DFT results

[r2SCAN] monoclinic As1 B6 Ga1 [C2], neutral As(i), 32-site supercell: maximum change in position of a host atom = 1.948 Å
[revTPSS] BaTe, (110) film, about 10 Å thick: ionization energy = 4.03 eV
[PBEsol] rhombohedral Cd5 Sn1 [R32], neutral V(Cd) (next to 10 Cd and 2 Sn), Sn-rich case, periodic cell with 24 atoms: E_form = 0.30 eV
[PBE+D3] ferruccite (NaBF4), (001) surface, 13.7 Å thick: ionization energy = 9.23 eV
[PBE] tetragonal ordered CsCaBr0.5Cl2.5 [I4/mmm]: mean high-frequency relative permittivity = 2.750, static refractive index n(0) averaged over directions = 1.658, refractive index difference ne − no = 0.007
[PBE+D3(BJ)] trigonal Al2 As2 Ga1 P1 (11-20) [P3m1], 7.9 Å thick: ionization energy = 5.34 eV
[GFN1-xTB (tight binding)] monoclinic ordered Si0.375Ge0.625 [Cm]: calculated E_LUMO − E_HOMO = 0.090 eV
[r2SCAN+rVV10] PtPdSi2 [Pmn21], (010) surface, 16.6 Å film (remark: doubtful: it includes the strain energy of another functional's geometry): surface energy γ = 1.95 J/m^2
[RPBE] VCo2Sn [Fm-3m], (110) surface, 4.3 Å film (remark: doubtful): density of states within about 0.2 eV of the Fermi energy = 1.044 states/eV per atom, DOS spin polarization near EF = 8.22 %, largest atomic spin magnetic moment = 0.746 μB
[r2SCAN+rVV10] monoclinic Hf5 N6 Zr1 [P2/m], neutral V(Hf) (site 3 of 3), 24-site supercell: density of states within about 0.4 eV of the Fermi energy = 0.239 states/eV per atom
[PET-OMat-S (machine-learned potential)] trigonal As2 Ga2 In1 P1 (11-20) [P3m1], 4.1 Å thick: surface energy γ = 0.39 J/m^2
[PET-MAD-S 1.6 (machine-learned potential)] trigonal Ag1 Al1 Cu1 (11-20) [P3m1], 7.0 Å thick: surface energy γ = 1.20 J/m^2
[PBEsol] HfZrN2 [P4/mmm], (110) surface, 9.0 Å film: surface energy γ = 1.69 J/m^2
[PBE] Na3AgI4 [P-43m]: εs = 4.8
[PBEsol] beta-Si3N4 [P63/m], (0001) surface, 7.3 Å film: surface energy γ = 2.92 J/m^2 [observed: Si3N4 (phase not stated): mean surface energy 1.8 J/m² (clean powder surface)]
[LDA] α-Ti [P63/mmc], (0001) surface, 20.4 Å film: work function Φ = 4.66 eV [observed: work function 4.6 eV ((0001) face)]
[PBE] 3C-SiC [F-43m], Sn substituting for Si, 1 in 27 (remark: doubtful: it includes the strain energy of another functional's geometry): energy of substitution = 2.92 eV
[PBE] zinc-blende GaSb [F-43m], In substituting for Ga, 1 in 16: energy of substitution = 0.17 eV
[PBE] hexagonal Cu1 Ni1 [P-6m2]: unit cell dimension a = 2.509 Å, c-axis lattice parameter = 4.168 Å
[r2SCAN] tetragonal B1 S4 V1 (100) [I-4], 10.1 Å thick (remark: doubtful: it includes the strain energy of another functional's geometry): surface energy γ = 0.33 J/m^2
[SevenNet-l3i5 (machine-learned potential)] La3Al2GaO9 [P-3m1]: G_Hill = 106.6 GPa, Hill-averaged Young's modulus = 269.1 GPa, frequency of the highest optical mode at Γ in the computed cell = 750.4 1/cm, mixing energy relative to LaAlO3 and LaGaO3 in the Pm-3m structure = 0.606 meV per atom, VRH Poisson's ratio = 0.262, polycrystalline longitudinal sound velocity = 7.042 km/s
[PBE] Ti2SiGe [Pmmm]: density of states within about 0.4 eV of the Fermi energy = 0.611 states/eV per atom
[PBE+D3(BJ)] hexagonal Mo1 Se1 Te1 [P6_3mc], free-standing 2D crystal, layer count 2 (remark: doubtful): E_vac − E_CBM = 3.42 eV
[PBE] tetragonal Cr1 N2 Zr1 [P4/mmm] (remark: doubtful: it includes the strain energy of another functional's geometry): heat of formation = -1.04 eV per atom